Computed values

hexagonal Cu2Si in P-62m, No. 189 was studied in DFT (PBEsol) (remark: without LO-TO splitting), where its highest zone-center phonon frequency equals 337 cm-1.
cubic caesium potassium antimonide was studied in PET-OMAD-S (machine-learned potential) (remark: without LO-TO splitting), where its highest zone-center phonon frequency equals 110 cm-1.
Ta2Si in I4/mcm (+1.5% biaxial strain in the (001) plane) was studied in HSE06 hybrid DFT (remark: without LO-TO splitting), where its highest zone-center phonon frequency equals 454 cm-1.
Within PET-MAD-S 1.6 (machine-learned potential), Sn3Ge8Si in P3m1 (remark: without LO-TO splitting) is found to have a highest zone-center phonon frequency of 378 cm-1.
tetragonal ScPdGaAl4 in P4/mmm, No. 123 was studied in PET-MAD-S 1.6 (machine-learned potential) (remark: without LO-TO splitting), where its highest zone-center phonon frequency equals 344 cm-1.
Within DFT (PBEsol), rhombohedral Ca2Mg3Al in R-3m, No. 166 (remark: without LO-TO splitting) is found to have a highest zone-center phonon frequency of 317 cm-1.
Within HSE06 hybrid DFT, monoclinic Na4H2O2BrCl in Pm, No. 6 (-2% axial strain in the [010] direction) (remark: without LO-TO splitting) is found to have a highest zone-center phonon frequency of 3822 cm-1.
LaBiScAlO6 in R3 was studied in r2SCAN meta-GGA (remark: without LO-TO splitting), where its highest zone-center phonon frequency equals 718 cm-1.
Within HSE06 hybrid DFT, tetragonal Hf2WPd in P4/mmm, No. 123 (+4.5% strain along the [110] axis, no transverse cell relaxation) (remark: without LO-TO splitting) is found to have a highest zone-center phonon frequency of 161 cm-1.
Within DFT (PBEsol), hexagonal Sr2CuAgP2 in P-6m2, No. 187 (remark: without LO-TO splitting) is found to have a highest zone-center phonon frequency of 293 cm-1.
Within PET-MAD-S 1.6 (machine-learned potential), trigonal In2AlP2As in P3m1, No. 156 (remark: without LO-TO splitting) is found to have a highest zone-center phonon frequency of 421 cm-1.
Within r2SCAN meta-GGA, ilmenite sodium metaniobate (remark: without LO-TO splitting) is found to have a highest zone-center phonon frequency of 795 cm-1.
Within MACE-MPA-0 (machine-learned potential), tetragonal Rh2PtInB in P4/mmm, No. 123 (remark: without LO-TO splitting) is found to have a highest zone-center phonon frequency of 564 cm-1.
rhombohedral ordered HgSe0.75Te0.25 in R3m, No. 160 ((11-20)-plane biaxial strain: +2.4%, cell clamped out of plane) was studied in r2SCAN meta-GGA (remark: without LO-TO splitting), where its highest zone-center phonon frequency equals 158 cm-1.
tetragonal ordered GeS0.4Se0.6 in I4/mmm, No. 139 was studied in vdW-DF2 (remark: without LO-TO splitting), where its highest zone-center phonon frequency equals 224 cm-1.
Within DFT (PBEsol), monoclinic lanthanum yttriate in P2_1/m, No. 11 (remark: without LO-TO splitting) is found to have a highest zone-center phonon frequency of 596 cm-1.
tetragonal ordered GaP0.25As0.5Sb0.25 in I-4, No. 82 was studied in DFT (PBEsol) (remark: without LO-TO splitting), where its highest zone-center phonon frequency equals 334 cm-1.
Experiment gives WSi2 (I4/mmm) a highest zone-centre phonon of 450 cm⁻¹ (film, Raman scattering). hexagonal tungsten silicide in P6_422, No. 181 (with the lattice vectors of MnSi2) was studied in r2SCAN meta-GGA (remark: without LO-TO splitting), where its highest zone-center phonon frequency equals 526 cm-1.
Within r2SCAN meta-GGA, tetragonal HfSnO4 in I-4m2, No. 119 (under biaxial strain of -0.8% in the (110) plane) (remark: without LO-TO splitting) is found to have a highest zone-center phonon frequency of 734 cm-1.
ScYTl2Te3S in Pm was studied in r2SCAN meta-GGA (remark: without LO-TO splitting), where its highest zone-center phonon frequency equals 248 cm-1.
Rb4GaI5 in I4 was studied in MACE-MPA-0 (machine-learned potential) (remark: without LO-TO splitting), where its highest zone-center phonon frequency equals 108 cm-1.
Within HSE06 hybrid DFT, trigonal BaTiV2O8 in P-3m1, No. 164 (remark: without LO-TO splitting) is found to have a highest zone-center phonon frequency of 1012 cm-1.
Within HSE03, orthorhombic Ti2Zn2Sn in Cmmm, No. 65 (remark: without LO-TO splitting) is found to have a highest zone-center phonon frequency of 277 cm-1.
Hf4InB2P in P-6m2 was studied in MACE-MPA-0 (machine-learned potential) (remark: without LO-TO splitting), where its highest zone-center phonon frequency equals 419 cm-1.